Computed values

With HSE06, we obtain for Rb2Tl4TaNbSe8 [#111] a threshold energy for strong absorption (10 per micrometer) of 3.160 eV, a reflectivity at 589 nm of 21.19 %, a refractive index at 589 nm of 2.706, a k (589 nm) of 0.000, a refractive index at 193 nm of 1.663 and a k (193 nm) of 1.798.
Calculations on a N_{P} center in Y2VPO8 [#119] (sublattice concentration 1/4) with DD-RSH-CAM yield a calculated maximum bandgap in the neighbourhood of the Fermi energy of 6.203 eV and a calculated gap between the highest occupied and lowest unoccupied levels of 6.203 eV.
Calculations on a Co_{Ni} center in Cr2NiB2 [#71] (sublattice concentration 1/7) with r2SCAN+rVV10 yield a ΔE_sub of 0.16 eV.
With rVV10, we obtain for a neutral Hg_{Cd} center in CdHgTe2 [#14] (supercell of 32 atoms) a calculated maximum bandgap in the neighbourhood of the Fermi energy of 0.538 eV and a calculated gap between the highest occupied and lowest unoccupied levels of 0.538 eV.
With PET-OMat-S (machine-learned potential), we obtain for MnRhCoZn [#216] a bulk modulus B0 of 131 GPa.
With HSE06, we obtain for BaMg2Sb2 [#164] a calculated electronic band gap of 1.36 eV.
With PBEsol, we obtain for In3GaSe4Te4 [#1] a hole conductivity effective mass (directional harmonic mean) of 0.258 m_0.
With OFR2, we obtain for RbK5P2 [#156] (remark: doubtful: the gap is so narrow that the bands may be inverted) a hole conductivity effective mass (directional harmonic mean) of 1.784 m_0.
Calculations on KTlSe2 [#140] with PBEsol yield a Hill shear modulus of 11.76 GPa, a VRH Young's modulus of 29.85 GPa, an elastic stiffness coefficient c11 of 37.99 GPa, an elastic stiffness coefficient c12 of 12.22 GPa, an elastic stiffness coefficient c13 of 8.28 GPa and an elastic stiffness coefficient c33 of 63.70 GPa.
Calculations on the MgCu2Zn4 (0001) surface [#166] (film 12.4 angstroms in thickness) with r2SCAN+D3(BJ)-ATM yield a calculated electronic band gap of 0.00 eV.
Calculations on Y5SnSe4 [I4/m] with PBEsol yield an elastic stiffness coefficient c33 of 200.5 GPa, an elastic stiffness coefficient c44 of 24.06 GPa, a νH of 0.273, a speed of sound (longitudinal, polycrystalline) of 4.720 km s⁻¹, a transverse sound velocity vt of the polycrystalline aggregate of 2.639 km s⁻¹ and a Debye temperature from elastic constants of 302.0 K.
Calculations on a Br_{Te} center (4-fold site) in Rh3Te8 [#148] (sublattice concentration 1/24) with PBEsol yield an electronic density of states near the Fermi level (within about 0.4 eV) of 0.361 states/eV per atom.
With HSE06, we obtain for Ti2Ga [Cmcm] an electronic density of states near the Fermi level (within about 0.4 eV) of 0.565 states/eV per atom.
Calculations on the (110) surface of AuAg4 [I4/mmm] (8.1 Å film) with PBEsol yield an electron work function of 4.45 eV.
With v2-sregTM, we obtain for a neutral V_{Ti} center in TiIrAl3 [#221] (supercell of 30 atoms) an electronic density of states near the Fermi level (within about 0.4 eV) of 0.632 states/eV per atom, a spin polarization near EF of 14.15 %, a total spin moment per cell of 2.055 μB and a largest single-site spin moment (m_max) of 0.317 μB.
With r2SCAN+rVV10, we obtain for the LaScNi2Ga2 (10-10) surface [#164] (film 3.7 angstroms in thickness) an electronic density of states near the Fermi level (within about 0.2 eV) of 0.861 states/eV per atom.
With HSE06, we obtain for the ZrIrPdAl (110) surface [#216] (film 4.5 angstroms in thickness) an electron work function of 3.78 eV.
With HSE06, we obtain for CaIr2O6 [P-31m] an electronic density of states near the Fermi level (within about 0.2 eV) of 0.304 states/eV per atom, a spin polarization near EF of -100 % and a largest single-site spin moment (m_max) of 0.931 μB.
When undoped Zn2GeO4 (R-3) is measured, the band gap is 4.68 eV. With PBEsol, we obtain for a neutral V_{O} center (site 2 of 4) in rhombohedral Zn2GeO4 (supercell of 42 atoms) a calculated maximum bandgap in the neighbourhood of the Fermi energy of 2.111 eV and a calculated gap between the highest occupied and lowest unoccupied levels of 2.111 eV.
Calculations on Ca5MgTe5S [#8] with HSE06 yield a hole conductivity effective mass (directional harmonic mean) of 0.413 m_0.
With PBEsol, we obtain for a neutral Mo_{Te} center (next to 1 Mo and 2 W) in a sheet of W2MoS4Te2 (27-atom simulation cell, with respect to the elemental phases) a formation enthalpy of 4.21 eV.
Calculations on CoCu2Al4 [R-3m] with SevenNet-0 (machine-learned potential) yield an average volume per atom of 13.8 Å³/atom.
Calculations on a neutral Mo_{Ta} center (site 1 of 2) in ZrTa2MoS8 [#25] (24-atom simulation cell, with respect to the elemental phases) with PET-OMat-S (machine-learned potential) (remark: doubtful: it includes the strain energy of another functional's geometry) yield a formation enthalpy of 0.79 eV.
Measurements on RbHoS2 (R-3m) find a volume of 26.87 Å³/atom (293 K, diffraction). With SevenNet-l3i5 (machine-learned potential), we obtain for RbHoS2 [R-3m] (remark: not the ground state) an average volume per atom of 27.4 Å³/atom.
With PBEsol, we obtain for YSc2Ag3S6 [#157] a hole conductivity effective mass (directional harmonic mean) of 0.701 m_0, a Hill shear modulus of 23.49 GPa, a VRH Young's modulus of 63.79 GPa, a max. Γ phonon freq. (computed cell) of 346.5 cm^-1, an E_mix (ref. YAgS2 and ScAgS2, both P3m1) of 2.271 meV/atom and a νH of 0.358.
Calculations on the LaCu2P2 (100) surface [#129] (film 8.4 angstroms in thickness) with HSE06 (remark: doubtful: it includes the strain energy of another functional's geometry) yield a γ_surf of 0.80 J/m².
With HSE06, we obtain for an Au_{Ta} center in M'-LuTaO4 (sublattice concentration 1/4) (remark: doubtful: it includes the strain energy of another functional's geometry) a ΔE_sub of 12.87 eV.
Calculations on a neutral V_{C} center (site 2 of 3) in ZrTi7C4 [#6] (supercell of 36 atoms) with PBEsol yield an electronic density of states near the Fermi level (within about 0.4 eV) of 0.712 states/eV per atom.
Calculations on the RbKMnF6 (110) surface [#216] (film 5.9 angstroms in thickness) with PBEsol yield an ionisation energy of 6.98 eV.
Calculations on Cd4Sn4SeS5Te2 [#107] with BEEF-vdW (remark: doubtful: it includes the strain energy of another functional's geometry) yield an E_mix (ref. Cd2Sn2Se3Te and Cd2Sn2S3Te, both P4mm) of 4.955 meV/atom.
With SCAN+rVV10, we obtain for a neutral O vacancy in Ti2AlO [P63/mmc] (32-atom cell, from the pure elements) (remark: doubtful: it includes the strain energy of another functional's geometry) a formation enthalpy of 5.75 eV.
With r²SCAN, we obtain for AlIn3Ge4O14 [R-3m] (remark: doubtful: the cell and its end members may not have kept one structure) an E_mix (ref. In2Ge2O7 and Al2Ge2O7, both Fd-3m) of -6.541 meV/atom.